orthorhombic RuGa₂ (Fddd) by HSE06 hybrid DFT -> theoretical E_g^dir 1.523 eV
tetragonal Ra₂GeO₄ (I4/mmm), (001) surface, 6.7 Å slab by HSE06 hybrid DFT -> theoretical E_g^dir 2.884 eV
In5P2As3 (C2), (100) surface, 9.5 Å film by HISS -> theoretical E_g^dir 1.618 eV [lab value: In5P2As3 (alloy, F-43m): band gap 0.79 eV (film, 77 K, photoluminescence)]
rhombohedral YAlCO (R3̄m), (112̄0) surface, 6.9 Å slab by DFT-LDA -> theoretical E_g^dir 1.383 eV
orthorhombic ZnAlNO (Pca2₁), (100) surface, 8.2 Å slab by HSE06 hybrid DFT -> theoretical E_g^dir 3.172 eV
Ruddlesden-Popper Rb₃Cd₂Cl₇, (001) surface, 13.1 Å slab by HISS+SOC -> theoretical E_g^dir 5.153 eV
tetragonal Fr₅AuBr₄ (I4/mmm), (100) surface, 10.3 Å slab by r2SCAN meta-GGA -> theoretical E_g^dir 3.033 eV
rhombohedral RaSnF₆ (R3̄), (112̄0) surface, 7.6 Å slab by r2SCAN meta-GGA -> theoretical E_g^dir 6.254 eV
RbAgS₃, (001)-oriented film, approximately 10 Å thick, indexed in the unit cell of the ordered structure by HSE06 hybrid DFT -> theoretical E_g^dir 2.344 eV
monoclinic BiTeS (C2/m), (001) surface, 11.3 Å slab by HSE06 hybrid DFT -> theoretical E_g^dir 0.998 eV
trigonal CaMg₂AsSb (P3m1), (112̄0) surface, 6.7 Å slab by MS-PBEl -> theoretical E_g^dir 1.284 eV
tetragonal ordered BeSe₀.₅Te₀.₅ (I4̄2d) by WC -> theoretical E_g^dir 3.705 eV
MgCdSSe (P4/mmm) by r2SCAN+SOC -> theoretical E_g^dir 1.487 eV
trigonal Li₂H₆PtO₆ (P3̄) by rev-vdW-DF2 -> theoretical E_g^dir 2.528 eV
InGaN2 (Pmc21), (100) surface, 8.3 Å film by HSE12 -> theoretical E_g^dir 2.050 eV [lab value: In0.5Ga0.5N (alloy, wurtzite, P63mc): band gap 1.75 eV (film, 295 K, optical absorption)]
orthorhombic ordered PbS₀.₇₅Se₀.₂₅ (Pmmn), (100) surface, 8.4 Å slab by HSE06 hybrid DFT -> theoretical E_g^dir 1.967 eV